First-principles data

At the DFT (PBEsol) level, the (110) surface of L10 NiPt in P4/mmm (13.3 Å film) shows a mean density of states in a window of roughly ±0.2 eV centred on E_F of 1.542 states/eV per atom and a spin polarisation in the vicinity of the Fermi level of -48.75 %. At the PET-OMat-S (machine-learned potential) level, a zinc-for-aluminum substitution in hexagonal Ti3Al in P6_3/mmc (1 in 6) shows an energy of substitution of 0.63 eV. At the DFT (PBEsol) level, the (101) tetragonal SrFe2As2 surface in I4/mmm (11.1 Å film) (remark: doubtful) shows a surface energy per unit area of 1.48 J/m². According to r²SCANh, a germanium-for-nitrogen substitution (next to 3 Al and 1 Sc) in trigonal ScAlN2 in P3m1 (1 in 18) has a theoretical energy separation between the highest filled and lowest empty states of 1.327 eV, a net μ_spin per cell of 1 μ_B and a max. atomic spin moment m_s of 0.204 μ_B. According to DFT (r2SCAN), a neutral Li interstitial in GeSi7 in R3m (32-atom cell, Si-rich) (remark: doubtful: it includes the strain energy of another functional's geometry) has a formation energy E_f of 0.40 eV. At the r²SCAN+D3(BJ) level, a two-dimensional (2D) nanosheet of rhombohedral BiSbSTe2 in R3m (2 layers) (remark: doubtful) shows an electron affinity χ of 5.39 eV. At the DFT (r2SCAN) level, the (110) monoclinic Mo2CoS4 surface in C2/m (9.2 Å film) shows a mean density of states in a window of roughly ±0.2 eV centred on E_F of 0.591 states/eV per atom. According to DFT (r2SCAN), an indium-for-aluminum substitution in orthorhombic Y2AlSi2 in Immm (25% In) has an a-axis lattice constant of 4.115 Å, a lattice parameter b of 5.780 Å, a unit-cell parameter c of 8.724 Å, an average bond length at the dopant site (4 nearest neighbors) of 2.735 Å and a volume change per atom of 2.027 %. Measurements on ZnO (phase not stated) find a band gap of 3.37 eV (direct, bulk, approximate). At the DFT (PBEsol) level, body-centered tetragonal ZnO shows a theoretical largest energy gap near the Fermi level of 0.729 eV and a theoretical energy separation between the highest filled and lowest empty states of 0.729 eV. According to DFT (PBE), tetragonal Fe2Co6PdPtNi6 in I-42m (remark: doubtful: it includes the strain energy of another functional's geometry) has a heat of formation of 0.00 eV atom⁻¹. According to DFT (PBEsol), a thin (110)-oriented layer of AlN (about 9 Å thick, with Ga for the outermost Al) has an average nearest-neighbor distance of 1.985 Å, a thickness excluding van der Waals radii of 7.159 Å and a minimum distance d_min from a substitution site to any atom in the rest of the slab of 2.023 Å. According to DFT (PBEsol), neutral scandium on the indium site (site 2 of 2) in orthorhombic Sc2In2AlN5 in Imm2 (30-atom cell) has an average outward displacement of the defect's nearest neighbors of -0.054 Å and a maximum displacement of a host atom from its unrelaxed position of 0.079 Å. According to DFT (r2SCAN), tetragonal Ca3Cu2O4Cl2 in I4/mmm has a mean density of states in a window of roughly ±0.4 eV centred on E_F of 0.135 states/eV per atom. As measured, TiO2 (anatase, I41/amd) has a band gap of 3.2 eV (bulk). According to PBE0, TiO2 in Fd-3m has a theoretical largest energy gap near the Fermi level of 5.569 eV and a theoretical energy separation between the highest filled and lowest empty states of 5.569 eV. As measured, bulk AlP (zincblende, F-43m) has a smallest direct gap of 3.63 eV (at zone centre, extrapolated to 0 K). According to DFT (LDA), the (110) zinc blende AlP surface in F-43m (7.8 Å film) has a theoretical direct gap E_g,dir of 1.740 eV. Experimentally, FeAl (Pm-3m) has an ordered moment of 0 μB (for Fe). At the LDA (VWN) level, CsCl-type FeAl shows a mean density of states in a window of roughly ±0.4 eV centred on E_F of 1.124 states/eV per atom, a spin polarisation in the vicinity of the Fermi level of -57.50 % and a max. atomic spin moment m_s of 0.701 μ_B. According to MACE-MPA-0 (machine-learned potential), the (100) orthorhombic Al2PAs surface in Pmn2_1 (9.9 Å film) has a surface energy per unit area of 0.74 J/m². According to DFT (r2SCAN), a thin (10-10)-oriented layer of TiS (about 8 Å thick) has a theoretical energy gap of 0.00 eV. Experiment gives Ta2O5 (phase not stated) an electron affinity of 3.2 eV. At the DFT (PBE) level, the (010) orthorhombic Ta2O5 surface in Pmmn (13.0 Å film) shows an electron affinity χ of 4.56 eV. At the MACE-MPA-0 (machine-learned potential) level, a lead-for-indium substitution (site 3 of 3) in trigonal In3Ga2AlSb6 in P3m1 (1 in 9) shows an energy of substitution of 0.69 eV. According to DFT (r2SCAN), cubic Sc4AlRu3 in Im-3m has a heat of formation of -0.58 eV atom⁻¹. According to r²SCAN0, neutral chromium on the calcium site in tetragonal CaCrO4 in I4_1/amd (36-atom cell) has a theoretical energy separation between the highest filled and lowest empty states of 2.105 eV, a net μ_spin per cell of 4 μ_B and a max. atomic spin moment m_s of 2.849 μ_B. According to DFT (PBEsol), monoclinic Pb4SSe3 in C2/m (remark: doubtful: it relaxed to a cell whose proportions differ from the given one's by over 8%) has a V/N of 27.6 A^3/atom. At the hybrid DFT (HSE06) level, the (100) surface of Li3Cl2I in I4/mmm (7.8 Å film) shows a theoretical direct gap E_g,dir of 4.210 eV. According to PBE0, monoclinic Hf2TiGeO8 in P2 has a theoretical energy gap of 5.44 eV. According to DFT (r2SCAN), the (11-20) trigonal B2AlAsSb2 surface in P3m1 (5.7 Å film) (remark: doubtful: it includes the strain energy of another functional's geometry) has a surface energy per unit area of 1.03 J/m². According to DFT (PBEsol), rhombohedral In3Ga2P3As2 in R3m has an a-axis lattice constant of 4.092 Å, a unit-cell parameter c of 50.30 Å, a density of 4.962 g/cm^3, an average nearest-neighbor distance of 2.488 Å and a minimum interatomic distance of 2.440 Å. According to DFT (r2SCAN), TiMoN in I41md has a mean density of states in a window of roughly ±0.2 eV centred on E_F of 0.690 states/eV per atom. According to HSE06@PBE, tetragonal TlInTe2 has a theoretical direct gap E_g,dir of 1.099 eV. At the PET-OMat-S (machine-learned potential) level, tetragonal ZrVSi in P4/nmm shows a heat of formation of -0.75 eV atom⁻¹. According to LAK, the (11-20) rhombohedral K4ZnP2 surface in R-3m (5.7 Å film) (remark: doubtful: it includes the strain energy of another functional's geometry) has a surface energy per unit area of 0.29 J/m². According to DFT (PBEsol), an antimony-for-niobium substitution (next to 6 N) in hexagonal Nb3CN2 in P-6m2 (1 in 12) has a mean density of states in a window of roughly ±0.4 eV centred on E_F of 0.386 states/eV per atom.